Calculations on a (101̄0) slab of Hf₆GaP₂ (hafnium gallium phosphide) in P6̄2m, No. 189 (18.5 Å thick layer) with hybrid DFT (HSE06) yield a computed band gap of 0.00 eV.
Calculations on the (100) surface of Ba3GeO in Pnma (3.8 Å film) with hybrid DFT (HSE06) yield a computed band gap of 0.19 eV. Experimentally, bulk Ba3GeO (orthorhombic inverse perovskite, Pnma) has a band gap of 0.58 eV (ceramic, 300 K, diffuse reflectance).
With hybrid DFT (HSE06), we obtain for a (101) slab of La₂Hf₂O₅Se₂ in I4/mmm, No. 139 (4.0 Å thick layer) a computed band gap of 3.32 eV.
With BEEF-vdW, we obtain for intermetallic Mg₃La₂YAg₃ in Amm2, No. 38 a computed band gap of 0.00 eV.